With DFT (PBEsol), we obtain for Ti3Co3GeSi2 in P-62m a density of states within about 0.2 eV of the Fermi level of 0.745 states/eV per atom, a shear modulus (Hill average) of 101.3 GPa, a Young's modulus (Hill average) of 259.1 GPa, an elastic constant C11 of 315.6 GPa, an elastic constant C12 of 120.3 GPa and an elastic constant C13 of 147.1 GPa.
Calculations on NiSb2F12 in P-1 with r²SCAN+rVV10 yield an energy of formation of -2.48 eV per atom.
Calculations on Mn$_2$AlP in P2$_1$ with DFT (PBE) yield a density of states within about 0.2 eV of the Fermi level of 0.557 states/eV per atom, a spin polarisation near the Fermi level of -35.32 % and a largest spin moment on one atom of 1.239 μB.
With DFT (PBE), we obtain for TlAsI4 in Cmmm a hole mass (harmonic mean over directions) of 0.269 m_e.
Calculations on CdZnTe$_2$ in P$\bar{4}$m2 (+1.6% strain along the [001] axis, no transverse cell relaxation) with MS2 yield a mean electron mass of 0.09 electron masses.
Calculations on Ba$_3$Ti$_2$SnO$_9$ in Pmm2 with rigid-ion Morse (force field) (remark: doubtful) yield a bulk modulus of 159 GPa.
Calculations on Hf$_3$TiN$_4$ in Pm$\bar{3}$m (under biaxial strain of +1.5% in the (001) plane) with DFT (PBE) yield a volume of 11.6 Å³ per atom.
Calculations on TiAlN$_2$ in R3m with DFT (PBE) yield a calculated band gap of 0.00 eV.
Calculations on GaTaCl$_8$ in P2 with PET-OMat-S+D3(BJ) (machine-learned potential) yield a bulk modulus of 7 GPa.
Calculations on HfZrO$_4$ in P$\bar{4}$m2 (+1.6% biaxial (001) strain at constant perpendicular cell length) with PW91 yield a calculated band gap of 4.04 eV.
With PBE+D3(BJ), we obtain for ZrSnS$_4$ in P$\bar{3}$m1 an energy of formation of -1.10 eV per atom.
Calculations on a sheet of GaS with r2SCAN meta-GGA yield a mean distance to the nearest neighbour of 2.333 Å, a height between the outermost atoms of 4.585 Å, a lattice constant a of 3.589 Å and a mean distance from the S site to its 3 nearest neighbours of 2.333 Å.
With DFT (PBE), we obtain for hexagonal MoSi$_2$ (remark: doubtful: the gap is so narrow that the bands may be crossed or inverted) a calculated smallest direct gap of 0.517 eV.
With DFT (PBE), we obtain for Sr$_2$PbSnO$_6$ in P4/mmm (remark: doubtful) a density of states within about 0.2 eV of the Fermi level of 0.026 states/eV per atom.
With DFT (PBE), we obtain for PtPdSi$_2$ in Pmc2$_1$ (shear strain of +1.5% between the [010] and [100] directions) a calculated band gap of 0.00 eV.
With DFT (PBEsol), we obtain for HfVO$_4$ in P2$_1$/c (remark: doubtful) a density of states within about 0.4 eV of the Fermi level of 0.420 states/eV per atom and a spin polarisation near the Fermi level of 95.66 %.
With DFT (PBEsol), we obtain for Al$_2$CS in R3m a volume of 15.3 Å³ per atom.
Measurements on Ba2Pb (Pnma) find a formation enthalpy of -201 kJ/mol. With PET-OMAD-S (machine-learned potential), we obtain for Ba2Pb in Pnma an energy of formation of -0.58 eV per atom.
Calculations on Zr$_2$TiSnS$_8$ in C2/m (under biaxial strain of +2.4% in the (100) plane) with PET-MAD-S 1.6 (machine-learned potential) yield a volume of 23.5 Å³ per atom.
Calculations on Ba$_2$SrV$_2$O$_7$ in I4/mmm with PBE+U yield a largest spin moment on one atom of 0.980 μB.
With DFT (PBE), we obtain for Cd$_2$In$_3$GaO$_8$ in R$\bar{3}$m a calculated smallest direct gap of 1.116 eV.
With DFT (PBEsol), we obtain for Ag$_3$In$_4$ in I4/mmm (-1.5% [001] uniaxial strain) a density of states within about 0.2 eV of the Fermi level of 0.328 states/eV per atom.
Experimentally, WS2 (single-layer 2H, P63/mmc) has a hole mass of 0.45 m_e (monolayer, doped, 85 K, ARPES). Calculations on 2H-WS$_2$ in P6$_3$/mmc (-0.75% [11$\bar{2}$0] uniaxial strain) with LAK yield a hole mass (harmonic mean over directions) of 0.650 m_e.
With DFT (PBEsol), we obtain for GaAlPAs in R3m (under biaxial strain of -0.5% in the (11$\bar{2}$0) plane) (remark: without LO-TO splitting) a top optical phonon of 424 cm⁻¹.
With PET-MAD-S 1.6 (machine-learned potential), we obtain for Si$_2$GeSn in P3m1 (under biaxial strain of -1.2% in the (10$\bar{1}$0) plane) a volume of 23.9 Å³ per atom.
With MACE-MPA-0 (machine-learned potential), we obtain for CuCo$_2$P$_2$I$_2$ in F$\bar{4}$3m (remark: without LO-TO splitting) a top optical phonon of 360 cm⁻¹.
Calculations on a sheet of BiSbSe$_3$ (biaxial strain ε$_∥$ = -2%) with r2SCAN meta-GGA yield an energy relative to the unstrained cell of 7.336 meV/atom and a mean in-plane stress, positive in tension of -2.015 N/m.
Calculations on KIn2Ga in F-43m with WC (remark: without LO-TO splitting) yield a top optical phonon of 169 cm⁻¹.
With DFT (PBEsol), we obtain for In$_3$P$_2$As in P3m1 (-1.5% biaxial (0001) strain at constant perpendicular cell length) a calculated smallest direct gap of 0.246 eV.
Calculations on NaLiSe in F$\bar{4}$3m with DFT-LDA yield a mean electron mass of 0.25 electron masses.
With DFT (PBEsol), we obtain for GaAlO$_3$ in Pm$\bar{3}$m a density of states within about 0.2 eV of the Fermi level of 0.428 states/eV per atom.
Calculations on CaCoO$_3$ in Pm$\bar{3}$m with DFT (PBEsol) yield a calculated band gap of 0.00 eV.